Ce(SO4)(OH) (P21/c): calculated and measured properties

Volume: calculated: r²SCAN+U 11.82 Å³/atom | expt.: 11.77 Å³/atom (293 K, diffraction)